Crystal, Symmetry, System, Method, Remark, Result, lab value
ZnIn₂TiO₆, "Pmmn, no. 59", -, DFT-r2SCAN, -, volume per atom 11.9 Å³ per atom, -
RbZn₂VMoO₈, "C2/c, no. 15", -, DFT-r2SCAN, -, crystallographic density D_x 3.44 g/cm3; ΔE vs. competing phases 25 meV per atom; atomization energy per atom 4.96 eV/atom, -
MgZn2-type Mo₂Ni₃Si, -, -, DFT-r2SCAN, the magnetic order is undecided, maximum local moment m_max 0.42 μB; magnetic polarization J 0.23 T; absolute value of the spin polarization at E_F 16 %; energy of the lowest non-ferromagnetic order relative to the ferromagnetic state 0.0 meV per magnetic atom, -
Pr₂O₂Te, "I4/mmm, no. 139", -, DFT-r2SCAN, -, bulk modulus K 76 GPa, -
Cu₆Al₁₉Se₃₂, "Cm, no. 8", -, DFT-r2SCAN, the magnetic order is undecided, total magnetic moment per atom 0.00 Bohr magnetons per atom, -
Rb₄Hf₂B₇N₇F₁₂, "P1, no. 1", -, DFT-r2SCAN, -, position of the hole polaron level relative to the valence band edge 2.82 eV; E_ST(h⁺) 0.25 eV, -
M-YNbO₄, -, neutral O vacancy defect (Vac_O), DFT (LDA), -, vacancy-induced change in total magnetic moment 0.00 μB, -
BaHfN₂, "P4/nmm, no. 129", -, a search for surface states (r2SCAN), -, calculated part of the energy gap E_g taken up by surface states 0.37 eV; calculated extent of occupied surface states into the band gap 0.00 eV; calculated extension of empty surface states into the gap from the conduction band edge 0.37 eV, -
Mg₆ZnAlSbTe₇, "Pmn2₁, no. 31", -, a search for surface states (r2SCAN+rVV10), -, surface band gap (semilocal DFT) 1.83 eV, -
Zn₁₆RuSi₁₅N₃₂, "P1, no. 1", -, r2SCANh, -, calculated energy gap including spin-orbit interaction 2.30 eV; crystallographic density D_x 5.06 g/cm3; ΔE vs. competing phases 40 meV per atom, -
Li2TlBiMgSe4, R3m, -, DFT-r2SCAN, -, total magnetic moment per atom 0.00 Bohr magnetons per atom, -
BaZn(PO₄)F, "Cc, no. 9", -, DFT-HSE06, -, calculated VBM–CBM gap 6.33 eV, -
ZrRu2Si2, I4/mmm, -, DFT-r2SCAN, -, bulk modulus K 202 GPa, -
RuGe, "Pm3̄m, no. 221", -, DFT-r2SCAN, -, calculated VBM–CBM gap 0.00 eV, "RuGe (B20 cubic, P213): band gap = 0.15 eV (ceramic, electrical resistivity)"
RbSc₂Hf₂N₅, "R3̄m, no. 166", -, DFT-r2SCAN, -, shear modulus of elasticity 103 GPa; modulus of elasticity 255 GPa, -
Cs₂AgAsTe₄, "Fddd, no. 70", -, r2SCAN+rVV10, -, crystallographic density D_x 5.14 g/cm3; ΔE vs. competing phases 77 meV per atom; atomization energy per atom 2.76 eV/atom, -
Zr₂Fe₃Ni, "P1, no. 1", -, DFT-r2SCAN, -, formation enthalpy -0.22 eV/atom, -
CoAlGeO₅, "P1̄, no. 2", "(0 0 1)-oriented surface, spin-unpolarized", DFT-r2SCAN, may be polar, surface formation energy 1.86 J/m^2, -
HfNi₆Pd₄ZnAl₈, "I4̄, no. 82", -, DFT-r2SCAN, -, bulk modulus K 170 GPa, -
Sr3Pd4H12, Im-3m, -, r2SCAN with the RPA's correction, -, RPA-corrected average energy of a set of vacancies 0.69 eV, -
TiRu₃, "Pm3̄m, no. 221", -, DFT-r2SCAN, -, shear modulus of elasticity 104 GPa; modulus of elasticity 276 GPa, -
WCo3Ni2, P-62m, -, DFT-r2SCAN, -, volume per atom 11.4 Å³ per atom, -
spinel CdSc₂Se₄, -, -, DFT-r2SCAN, -, shear modulus of elasticity 22 GPa; modulus of elasticity 59 GPa, -
NaLi₅Mg₂V₈B₁₈F₂, "P3m1, no. 156", -, DFT-r2SCAN, -, formation enthalpy -0.88 eV/atom, -